Calculated properties

According to rVV10, F$_6$NbScZr$_2$ (space group Amm2) (at 1.5 GPa) has a volume per atom of 14 Å^3/atom.
At the PET-OMat-S+D3(BJ) (machine-learned potential) level, CdMg$_2$O$_3$ (space group Immm) shows a volume per atom of 11 Å^3/atom.
According to DFT (PBEsol), tetragonal O$_3$PbTi (remark: doubtful: it relaxed to a cell whose proportions differ from the given one's by over 8%) has a volume per atom of 13 Å^3/atom. Measurements on O3PbTi (P4mm) find a volume of 12.63 Å³/atom (diffraction).
At the rev-vdW-DF2 level, rhombohedral Cl$_3$Cr shows a volume per atom of 22 Å^3/atom. Measurements on Cl3Cr (P3212) find a volume of 22.60 Å³/atom (diffraction).
According to PBE+U, NaSbCrO4 (space group P4322) has a volume per atom of 13 Å^3/atom.
According to r2SCAN meta-GGA, ordered InP$_{0.5}$As$_{0.5}$ (space group P-4m2) has a volume per atom of 27 Å^3/atom.
According to MACE-MPA-0 (machine-learned potential), W2In2BC (space group Amm2) has a volume per atom of 15 Å^3/atom.
According to GFN1-xTB (tight binding), AsGa$_7$P$_6$ (space group Imm2) has a volume per atom of 23 Å^3/atom.
At the DFT (PBEsol) level, Ni2SiO4 (space group Fd-3m) (+1.2% biaxial strain in the (111) plane) shows a volume per atom of 9 Å^3/atom. When unstrained Ni2SiO4 (Fd-3m) is measured, the volume is 9.30 Å³/atom (296 K, diffraction).
According to CHGNet 0.3.0 (machine-learned potential), AgCl$_5$Na$_4$ (space group Immm) (-4.5% biaxial strain in the (001) plane) has a volume per atom of 22 Å^3/atom.
According to SevenNet-l3i5 (machine-learned potential), YSc3AlInAs6 (space group Pmm2) has a volume per atom of 22 Å^3/atom.
At the DFT (PBE) level, ordered Hf$_{0.5}$Ti$_{0.5}$O$_2$ (space group I-4m2) (+0.75% biaxial strain in the (001) plane) shows a volume per atom of 13 Å^3/atom.